Computed values

intermetallic NbMo$_{2}$ [#164] by PBEsol => mean atomic volume 16.0 Å^3/atom
lead iron tantalum oxide (Pb$_{2}$FeTaO$_{6}$) [#25] by rVV10 (remark: not the ground state) => E$_{form}$ -1.95 eV/atom
α-NiS [#194], biaxially strained by -1.2% in the (0001) plane by r2SCAN (remark: without LO-TO splitting) => maximum zone-center phonon frequency (no LO-TO splitting) 297 cm⁻¹ [lab value: unstrained NiS (R3m): highest zone-centre phonon = 370 cm⁻¹ (Raman)]
yttrium scandium nitride (Y$_{2}$Sc$_{3}$N$_{5}$) [#166], biaxially strained by -4.5% in the (0001) plane by vdW-DF-C09 => mean atomic volume 11.6 Å^3/atom
GaBAs$_{2}$ [#115], under 4 GPa pressure by PBE => calculated minimum direct energy gap 0.633 eV
TiSi$_{3}$C$_{4}$ [#156], under 3 GPa pressure by PBEsol => calculated VBM–CBM gap 0.80 eV
Sb2Te3, sheet by PET-OMAD-S (machine-learned potential) => lowest ω$_{opt}$(Γ) (< 0 if imaginary) 45.42 cm⁻¹
RuHfBa<sub>2</sub>O<sub>6</sub> [Fm-3m, no. 225], +1.5% strain along [001], no Poisson relaxation by PBEsol => DOS within ~0.2 eV of E$_{F}$ 0.281 states/eV per atom, near-E$_{F}$ spin polarization -93.25 %, maximum atom-resolved spin moment 1.362 μB, energy relative to the unstrained structure 2.977 meV atom⁻¹, uniaxial stress (tension positive) 4.987 GPa
Ba$_{2}$SbTaO$_{6}$ [#123] by MS2 => DOS within ~0.2 eV of E$_{F}$ 0.110 states/eV per atom
MgZn5O6 [Cm], -2.25% biaxial strain in the (001) plane by RPBE+D3 => calculated minimum direct energy gap 1.166 eV
Cu$_{3}$Si$_{4}$O$_{12}$ [#204] by WC (remark: doubtful: it includes the strain energy of another functional's geometry) => E$_{form}$ -1.77 eV/atom
SrRuO3 [Imma] by MACE-MPA-0 (machine-learned potential) => relative total energy (I4/mcm phase taken as zero) -2.71 meV atom⁻¹
Mn3Au3O8 [R32] by PBEsol => magnetization M 0.77 μB per atom
tantalum niobium vanadium oxide (Ta$_{2}$NbVO$_{10}$) [#6], [100] axis strained uniaxially by +3% by MACE-MPA-0 (machine-learned potential) => energy relative to the unstrained structure 4.915 meV atom⁻¹, uniaxial stress (tension positive) 3.295 GPa
GaAlN2 [P3m1], +1.6% biaxial strain in the (0001) plane by r2SCAN => electron effective mass 0.26 m_0
intermetallic Fe$_{2}$CuNi [#166] by PBEsol (remark: doubtful) => near-E$_{F}$ spin polarization -45.06 %
half-Heusler LuPtBi by PBE => mean atomic volume 24.9 Å^3/atom
CO$_{2}$ [#180] by PBE => calculated VBM–CBM gap 6.26 eV
ordered Sn$_{0.5}$Si$_{0.5}$Sb [#123] by MACE-MPA-0 (machine-learned potential) => mean atomic volume 24.1 Å^3/atom
tantalum niobium tungsten carbide (TaNbWC$_{3}$) [#44] by PET-OMat-S (machine-learned potential) (remark: without LO-TO splitting) => maximum zone-center phonon frequency (no LO-TO splitting) 651 cm⁻¹
hafnium tungsten oxide (HfWO$_{5}$) [#5] by MACE-MPA-0 (machine-learned potential) (remark: without LO-TO splitting) => maximum zone-center phonon frequency (no LO-TO splitting) 922 cm⁻¹
lithium silver palladium hydride (LiAg$_{3}$Pd$_{2}$H$_{4}$) [#38], [100] axis strained uniaxially by +2% by PBE => mean atomic volume 11.5 Å^3/atom
ordered MnSi$_{0.5}$Ge$_{0.5}$ [#4], [100]–[010] shear strain: +3.38% by r2SCAN => DOS within ~0.2 eV of E$_{F}$ 0.300 states/eV per atom, near-E$_{F}$ spin polarization -46.89 %, maximum atom-resolved spin moment 2.311 μB
Sn$_{2}$GeSe$_{6}$ [#162] by PBE+D3(BJ) => mean atomic volume 24.6 Å^3/atom
zirconium niobium nitride (ZrNb$_{2}$N$_{3}$) [#71] by BLYP => DOS within ~0.2 eV of E$_{F}$ 0.400 states/eV per atom
AlBN$_{2}$ [#156] by MACE-MPA-0 (machine-learned potential) => mean atomic volume 8.2 Å^3/atom
Ag$_{2}$CaNI [#123] by PBE => calculated VBM–CBM gap 0.00 eV
Ba3HfSn2O9 [P-3m1] by SevenNet-l3i5 (machine-learned potential) => G$_{H}$ 92.21 GPa, modulus of elasticity (Hill average) 228.8 GPa, c$_{11}$ 268.9 GPa, c$_{12}$ 85.31 GPa, c$_{13}$ 86.58 GPa, c$_{33}$ 268.9 GPa
ordered GaP$_{0.5}$Sb$_{0.5}$ [#160] by PBEsol => mean atomic volume 24.2 Å^3/atom
indium gallium aluminum nitride (In$_{2}$GaAl$_{3}$N$_{6}$) [#8], biaxially strained by -1.5% in the (001) plane by PBE => calculated minimum direct energy gap 1.879 eV
AsSI [#62] by GLLB-SC => calculated VBM–CBM gap 2.26 eV
intermetallic Fe$_{5}$Co$_{6}$Pt$_{2}$Ni [#99], [110] axis strained uniaxially by +3% by PBEsol => DOS within ~0.4 eV of E$_{F}$ 0.881 states/eV per atom, near-E$_{F}$ spin polarization -51.41 %, maximum atom-resolved spin moment 2.730 μB, energy relative to the unstrained structure 7.161 meV atom⁻¹, uniaxial stress (tension positive) 6.899 GPa